Calculated properties

According to PBEsol+D3(BJ), AgSnSb (F-43m) (+0.75% uniaxial strain along [001]) has an atomic volume of 24.5 Å^3/atom.
At the DFT (r2SCAN) level, Ta2W2MoN5 (P3m1) (+2.4% strain applied along the [0001] axis) shows an atomic volume of 10.5 Å^3/atom.
At the WC level, TiGe2O6 (P-31m) shows an atomic volume of 9.8 Å^3/atom.
According to PET-OMAD-S (machine-learned potential), TiSi2C3 (P3m1) has an atomic volume of 11.2 Å^3/atom.
At the GFN1-xTB (tight binding) level, Nb4S3Se5 (P3m1) shows an atomic volume of 16.9 Å^3/atom.
According to DFT (r2SCAN), Ag3HfF7 (Cm) has an atomic volume of 14.4 Å^3/atom.
According to vdW-DF3-opt1, AlBN2 (Pmn2_1) (at p = 16 GPa) has an atomic volume of 7.6 Å^3/atom.
According to HSE03, V6Mo3Al2Zn (Immm) has an atomic volume of 13.9 Å^3/atom.
In experiments on unstrained TiN (Fm-3m), the volume is 9.49 Å³/atom (diffraction). According to PET-MAD-S 1.6 (machine-learned potential), TiN ((111) plane strained biaxially by +1%) has an atomic volume of 9.7 Å^3/atom.
According to DFT (r2SCAN), Lu6WS12 (R-3) has an atomic volume of 22.2 Å^3/atom.
At the DFT (PBEsol) level, Ag2CaSnSe4 (I-42m) shows an atomic volume of 28.4 Å^3/atom.
At the hybrid DFT (HSE06) level, HfIrPdIn (F-43m) shows an atomic volume of 17.3 Å^3/atom.
At the DFT (PBEsol) level, MgZrIrCo (F-43m) ((110) plane strained biaxially by -1.5%) shows an atomic volume of 14.9 Å^3/atom.
At the PET-OMat-S (machine-learned potential) level, MgIn2GeN4 (I-42m) shows an atomic volume of 14.0 Å^3/atom.
Experimentally, TiPt (Pm-3m) has a volume of 16.26 Å³/atom (diffraction). According to DFT (r2SCAN), TiPt (Cmcm) (remark: doubtful: it relaxed to a cell whose proportions differ from the given one's by over 8%) has an atomic volume of 16.1 Å^3/atom.
According to HISS, CuAuHgSiSe4 (I-4) has an atomic volume of 23.7 Å^3/atom.
When KMgSb (P4/nmm) is measured, the volume is 31.65 Å³/atom (diffraction). According to mBEEF, KMgSb (P4/nmm) has an atomic volume of 32.0 Å^3/atom.
At the hybrid DFT (HSE06) level, CsLiS2 (Imm2) shows an atomic volume of 37.8 Å^3/atom.
At the DFT (PBEsol) level, Pd4AgAu3 (R-3m) shows an atomic volume of 15.7 Å^3/atom.
According to DFT (r2SCAN), CaY2InO (P4/mmm) has an atomic volume of 22.0 Å^3/atom.
According to GFN1-xTB (tight binding), Si2CGe (Pmn2_1) has an atomic volume of 16.3 Å^3/atom.
Experimentally, LaPdIn2 (Cmcm) has a volume of 23.24 Å³/atom (diffraction). At the hybrid DFT (HSE06) level, LaPdIn2 (Cmcm) shows an atomic volume of 23.8 Å^3/atom.
According to DFT (PBEsol), TaPd2Ni (P4/mmm) has an atomic volume of 14.1 Å^3/atom.
At the DFT (PBEsol) level, LuScGe2 (Amm2) shows an atomic volume of 19.5 Å^3/atom.